First-principles data

[GGA-PBEsol] ScAlO3 (R-3c): average volume per atom = 9.4 Å3/atom [lab value: ScAlO3 (Pnma): volume = 9.30 Å³/atom (283 K, diffraction)]
[HISS] HfTa5N6 (P-6m2): theoretical bandgap = 0.00 eV
[optB88-vdW] Ba2AuCu (R3m), uniaxial strain ∥ [1-100]: +2.4%: wavenumber of the lowest-lying optical phonon at the Brillouin zone centre (negative if imaginary) = 50.45 cm^-1
[r²SCAN] Pt3Ni2Au (P4/mmm), at 7.5 GPa (remark: doubtful; without LO-TO splitting): highest optical phonon frequency at Γ = 259 cm^-1
[HSE] Sr2STe (P4/mmm): theoretical direct band gap = 2.749 eV
[EAM (force field)] L12 TiNi3 (Pm-3m): average volume per atom = 12.2 Å3/atom [lab value: TiNi3 (P63/mmc): volume = 11.67 Å³/atom (diffraction)]
[PET-OMAD-S (machine-learned potential)] RhAl (P4/mmm): average volume per atom = 13.1 Å3/atom
[SCAN] ZrTaVSi6 (P2): average volume per atom = 14.4 Å3/atom
[r2SCAN+rVV10] HgCN2 (P21/c): min. N–1NN distance = 1.187 Å, longest N bond length in the first coordination shell = 1.281 Å
[revTPSS] HfZrPt2S6Se2 (Cm): hole effective mass mh* harmonically averaged over directions = 1.129 m_0
[r²SCAN] cubic CdO2 (Pa-3): mass density = 6.394 g/cc, average nearest-neighbour interatomic distance = 1.760 Å, unit cell dimension a = 5.313 Å, average nearest-neighbor distance at the 6-coordinate Cd site = 2.309 Å [lab value: a = 5.313 Å (cubic)]
[r²SCAN] ZrTi2PtO (I4/mcm): basal-plane ρe-ph at 300 K = 57.33 micro-ohm cm, phonon contribution to the c-axis resistivity at 300 K = 54.29 micro-ohm cm, λ = 0.543, electron mean free path at 300 K = 2.810 nm
[GGA-PBEsol] YRuCu (Imma): elastic Debye temperature θD = 323.1 K
[r²SCAN] CsAuCdSe2 (Cmme), +0.75% biaxial strain in the (001) plane: unit cell dimension a = 6.830 Å, b = 14.52 Å, length of lattice vector c = 6.389 Å, mass density = 6.294 g/cc, average nearest-neighbour interatomic distance = 2.744 Å, min. Cd–1NN distance = 2.708 Å
[HSE12s] SrAg2Se2 (P-3m1), with the lattice vectors of SrAg2S2: theoretical bandgap = 1.78 eV
[HSEsol+SOC] MoPt2 (Immm), uniaxial strain ∥ [010]: -1%: density of electronic states g(E) within roughly 0.2 eV on either side of the Fermi level = 0.470 states/eV per atom, mean Fermi velocity ⟨vF⟩ = 6.263 10⁵ m/s, elastic strain energy = 1.653 meV/atom, stress along the uniaxial loading direction (positive for tension) = -3.301 GPa
[GGA-PBEsol] CuSi2P3 (Imm2), (100) biaxial strain, ε∥ = -3%, ε⊥ = 0: elastic strain energy = 27.30 meV/atom, ⟨σ∥⟩ (tension positive) = -8.649 GPa
[HSE] AlZn3 (R-3m), under biaxial strain of -1.5% in the (0001) plane (remark: doubtful: it relaxed to a cell whose proportions differ from the given one's by over 8%): theoretical bandgap = 0.00 eV
[HSE] MgS2 (Pa-3), under biaxial strain of +1% in the (001) plane (remark: doubtful: the step to a band edge, which was taken from another method's bands, may not hold here): theoretical bandgap = 3.54 eV
[GGA-PBEsol] In4SiGe3O14 (R-3m) (remark: doubtful: the cell and its end members may not have kept one structure): ΔE_mix vs. Fd-3m In2Si2O7 and Fd-3m In2Ge2O7 = -0.650 meV/atom
[GGA-PBEsol] La5YO9 (P31m): electron effective mass = 1.27 m_0
[HSE] Ti2Cr (Cmcm), at 8 GPa: average volume per atom = 14.3 Å3/atom
[HSE06+D3(BJ)] Pt4S2Se5Te (P3m1), under biaxial strain of +1% in the (0001) plane (remark: doubtful: it relaxed to a cell whose proportions differ from the given one's by over 8%): average volume per atom = 19.0 Å3/atom
[DFT-LDA] VCoSi (F-43m): heat of formation = -0.63 eV atom⁻¹
[HSE] cubic perovskite BaMoO3 (Pm-3m), -1% uniaxial strain along [111]: theoretical bandgap = 0.00 eV
[GGA-PBEsol] GaVO4 (P2/c): mass density = 5.314 g/cc, average nearest-neighbour interatomic distance = 1.809 Å, unit cell dimension a = 4.439 Å, b = 5.466 Å, length of lattice vector c = 4.757 Å, β (conventional cell) = 90.47 deg
[HSE] BeOsGe (I4mm): theoretical direct band gap = 2.221 eV
[HSE] TbRu2B2 (I4/mmm): net spin moment = 1.22 μB per atom
[GGA-PBEsol] BeZn5S4Te2 (Cm): bulk modulus B = 67 GPa
[r²SCAN] Mo3Al5 (Cmmm) (remark: without LO-TO splitting): highest optical phonon frequency at Γ = 405 cm^-1
[GGA-PBEsol] Ti3ReNi2 (P4/mmm), +3% uniaxial strain along [100]: wavenumber of the lowest-lying optical phonon at the Brillouin zone centre (negative if imaginary) = 96.09 cm^-1
[r²SCAN] B7N6Sb (R3m): density of electronic states g(E) within roughly 0.4 eV on either side of the Fermi level = 0.057 states/eV per atom